| Crystal | Space group | System | experiment | Functional | Result |
|---|---|---|---|---|---|
| IrTi | P4/mmm | uniaxial strain ∥ [001]: -2.4% | unstrained IrTi (P4/mmm): volume 15.21 Å³/atom (diffraction) | PET-OMat-S (machine-learned potential) | volume per atom 15.0 Å^3/atom |
| La₈As₂Te₄SeS | C2/m | - | - | PET-OMat-S (machine-learned potential) | bulk modulus K 59 GPa |
| Ag₂BaGeSSe₃ | P1 | - | - | HSE06 | volume per atom 26.4 Å^3/atom |
| RbCsBr₂F₄ | R3̄m | - | - | r²SCAN | volume per atom 22.3 Å^3/atom |
| SnInCu | F4̄3m | - | - | LDA | elastic stiffness constant C44 20.44 GPa; ν_VRH 0.358; longitudinal sound speed in the polycrystalline material 3.709 km s⁻¹; aggregate shear-wave velocity V_S 1.745 km s⁻¹; Θ_D (elastic) 213.5 K |
| Mo₂Al₂WC₅ | R3m | - | - | LAK | density of states within about 0.2 eV of the Fermi energy 0.344 states/eV per atom |
| ZnSnPb₂Te₄ | P4/mmm | P = 6 GPa | - | r²SCAN | density of states within about 0.2 eV of the Fermi energy 0.175 states/eV per atom |
| Ag₃PSe₄ | Pmn2₁ | - | - | r²SCAN | Hill shear modulus 12.64 GPa; E_Hill 34.48 GPa; ν_VRH 0.364; longitudinal sound speed in the polycrystalline material 3.219 km s⁻¹; aggregate shear-wave velocity V_S 1.487 km s⁻¹ |
| Eu₄Sb₂O | I4/mmm | (001) biaxial strain, ε = +1.6% | - | HSE06 | calculated VBM–CBM gap 0.00 eV |
| Mn5Ga6 | Immm | - | - | PBEsol | density of states within about 0.4 eV of the Fermi energy 0.671 states/eV per atom; degree of spin polarisation around E_F -36.02 %; maximum local spin moment 2.457 μB |
| beta′-CdAg | - | (001) biaxial strain, ε = +0.75% | unstrained CdAg (Pm-3m): band gap 0 eV (metallic, no gap) | PBEsol | calculated VBM–CBM gap 0.00 eV |
| Zn₄CdS₃Te₂ | Imm2 | - | - | PET-OMAD-S (machine-learned potential) | bulk modulus K 60 GPa |
| PtPd₇Mo | Imm2 | - | - | r²SCAN | density of states within about 0.2 eV of the Fermi energy 0.827 states/eV per atom |
| Zn₂Si₂PSb₂As | C2 | (001) biaxial strain, ε = +3% | - | r²SCAN | volume per atom 24.6 Å^3/atom |
| In₂Eu | Imma | lattice fixed to that of EuCd₂ | - | N12 | density of states within about 0.4 eV of the Fermi energy 1.302 states/eV per atom; degree of spin polarisation around E_F 58.58 %; maximum local spin moment 6.660 μB |
| Co5Al | P4/mmm | - | - | PET-OMat-S (machine-learned potential) | bulk modulus K 177 GPa |